DFT results

r2SCAN+rVV10 run on MoSnO2 [P3m1] finished: V/N = 13.3 Å³/atom
r2SCAN+rVV10 run on Al2CuCoRu2Ti2 [P-4m2, No. 115], ordered P-4m2 structure with 100% unlike-atom pairs finished: V/N = 13.2 Å³/atom
MACE-MPA-0 (machine-learned potential) run on Ni9Pd2Co [P4/mmm, No. 123] finished: V/N = 11.8 Å³/atom
hybrid DFT (HSE06) run on LaYSi2O7 [C2/c], C2 order with 33% unlike pairs finished: V/N = 13.8 Å³/atom
DFT (PBEsol) run on CoMoW [P3m1, No. 156] finished: V/N = 14.0 Å³/atom
DFT (PBEsol) run on Bi2VZr3Sc3 [P-62m, No. 189] finished: V/N = 22.1 Å³/atom
mBEEF run on Fe4PtPd [F-43m], spins parallel finished: V/N = 12.8 Å³/atom
r2SCAN+rVV10 run on W3ZrSSe7 [Cm, No. 8] finished: V/N = 21.8 Å³/atom
SOGGA run on Ga4NP2As [Cm, No. 8] finished: V/N = 18.0 Å³/atom
DFT (r2SCAN) run on WHfCN [P3m1, No. 156] finished: V/N = 11.4 Å³/atom
DFT (r2SCAN) run on Ti5Pd2NiSi8 [Pm] finished: V/N = 14.4 Å³/atom
DFT (r2SCAN) run on RuLaSbO6 [P312, No. 149] finished: V/N = 13.9 Å³/atom
MACE-MPA-0 (machine-learned potential) run on In4Au [I41/a, No. 88] finished: V/N = 25.6 Å³/atom
DFT (PBEsol) run on Y2AuPd3 [P4mm] finished: V/N = 18.9 Å³/atom
r2SCAN+D3(BJ) run on V2FeS6 [C2/m, No. 12], +2% uniaxial strain parallel to [010] finished: V/N = 17.0 Å³/atom
DFT (r2SCAN) run on SnMn4Sb3 [P-6m2, No. 187], all spins aligned parallel (remark: doubtful) finished: V/N = 21.4 Å³/atom
DFT (r2SCAN) run on TiSr4Ba2O8 [I4/mmm, No. 139] finished: V/N = 18.1 Å³/atom
vdW-DF3-opt2 run on C2H6N10O2 [P-1] finished: V/N = 8.6 Å³/atom; vs experiment: volume = 8.77 Å³/atom (298 K, diffraction)
WC run on PbCu6 [R-3m, No. 166] finished: V/N = 13.8 Å³/atom
DFT (r2SCAN) run on Hf4WC5 [R3m, No. 160] finished: V/N = 15.0 Å³/atom
DFT (PBEsol) run on Si3GeC4 [Cm, No. 8], ordered Cm structure with 38% unlike-atom pairs finished: V/N = 10.7 Å³/atom
r2SCAN+D3(BJ) run on C6F15P [R-3] finished: V/N = 12.5 Å³/atom; vs experiment: volume = 12.85 Å³/atom (100 K, diffraction)
DFT (PBEsol) run on Ni5PdIr [Imm2, No. 44] finished: V/N = 11.7 Å³/atom
r2SCAN+D3(BJ) run on C2H6Br2SSe [P21/c], at 1.5 GPa finished: V/N = 13.6 Å³/atom; vs experiment: C2H6Br2SSe (P21/c) at ambient pressure: volume = 14.88 Å³/atom (100 K, diffraction)